Computed values

At the GGA-PBEsol level, BInN2 [#160] shows a density of 6.124 g/cc, an average nearest-neighbour interatomic distance of 1.701 Å, a lattice parameter a of 3.050 Å, a length of lattice vector c of 15.52 Å and a mean distance d_avg of the 4 nearest atoms from the In site of 2.078 Å.
According to GGA-PBEsol, Re3Si [#223] has a density of 17.32 g/cc, an average nearest-neighbour interatomic distance of 2.485 Å, a lattice parameter a of 4.827 Å and a mean distance d_avg of the 14 nearest atoms from the Re site of 2.805 Å.
According to GGA-PBEsol, MoNiSi4 [#166] has a density of 5.197 g/cc, an average nearest-neighbour interatomic distance of 2.335 Å, a lattice parameter a of 3.692 Å, a length of lattice vector c of 21.67 Å and a mean distance d_avg of the 8 nearest atoms from the Mo site of 2.555 Å.
According to r²SCAN, Bi2O7Ti2 [#227] has a density of 7.530 g/cc, an average nearest-neighbour interatomic distance of 2.050 Å, a lattice parameter a of 10.34 Å and a mean distance d_avg of the 6 nearest atoms from the Ti site of 1.979 Å. Experimentally, it has a = 10.379 Å (pyrochlore, neutron diffraction).
At the GGA-PBEsol level, CSi [#8] shows a density of 3.057 g/cc, an average nearest-neighbour interatomic distance of 1.745 Å, a lattice parameter a of 10.46 Å, a length of lattice vector b of 2.940 Å, a length of lattice vector c of 5.703 Å and a β (conventional cell) of 96.40 deg. As measured, CSi (α, P63mc) has a density of 3.2 g/cm³ (ceramic, sintered).
According to DFT-LDA, BaO3Ti [#221] has a density of 6.346 g/cc, an average nearest-neighbour interatomic distance of 2.132 Å, a lattice parameter a of 3.937 Å and a mean distance d_avg of the 12 nearest atoms from the Ba site of 2.784 Å. When BaO3Ti (Pm-3m) is measured, the density is 6.017 g/cm³ (cubic, above 393 K) and a = 4.031 Å (cubic).
According to GGA-PBE, hexagonal-diamond Ge [#194] (2H diamond input geometry) has a density of 5.033 g/cc, an average nearest-neighbour interatomic distance of 2.493 Å, a lattice parameter a of 4.065 Å, a length of lattice vector c of 6.696 Å and a closest interatomic contact involving germanium of 2.493 Å. In experiments on Ge (Fd-3m), the density is 5.33 g/cm³ (300 K). In experiments on Ge (P63/mmc), a = 3.986, c = 6.577 Å (nanostructure, synchrotron X-ray diffraction).
At the GGA-PBEsol level, O4STi [#65] shows a density of 3.966 g/cc, an average nearest-neighbour interatomic distance of 1.918 Å, a lattice parameter a of 6.367 Å, a length of lattice vector b of 6.459 Å, a length of lattice vector c of 2.931 Å and a mean distance d_avg of the 6 nearest atoms from the S site of 1.920 Å.